Formula  Space group  System  Theory  Remark  Result  experiment
Ni  Fm-3m  non-spin-polarized  r2SCAN  -  V/N 10.4 A^3/atom  Ni (Fm-3m): volume 10.94 Å³/atom (diffraction)
Ta₃O₇F  Cmmm  -  r2SCAN  -  V/N 12.2 A^3/atom  -
Cs₂SiH₆  Fm-3m  -  r2SCAN  -  energy required to liberate one H₂ molecule 0.68 eV per molecule; relative mass loss Δm/m_0 for the first H₂ release step 1.68 %  -
Sr₂TcO₄  I4/mmm  -  r2SCAN  -  ρ 5.73 g/cm³; energy relative to competing phases -19 meV/atom; cohesive energy per atom 5.65 eV atom⁻¹  -
Ga₄SnSb₂Se  I-42m  -  HSE06  -  computed band gap 0.67 eV  -
MoNiSi  Pnma  (013) surface, non-spin-polarized  r2SCAN  -  E_vac − E_F 4.68 eV  -
Ge₄As₂Te₇  R-3m  -  r2SCAN+rVV10  -  magnetic moment 0.00 μB per atom  -
CaTeO3  P21  -  r2SCAN  -  computed band gap 3.59 eV  -
Mg₅Rh₆Sb  Immm  (101) surface  r2SCAN  -  γ_surf 1.92 J/m²  -
ZrFe₃Ge₂  P6/mmm  -  r2SCAN  -  magnetic moment 0.00 μB per atom  -
CrMn3  Cm  -  r2SCAN  -  maximum local magnetic moment 3.72 μB; J_s 0.95 T; abs(P(E_F)) 36 %  -
farringtonite-type Co₃(PO₄)₂  -  -  a test of r2SCAN+U+rVV10's magnetic order (no splitting calculated)  not an altermagnet  average altermagnetic spin splitting (HSE06) 0.000 eV  -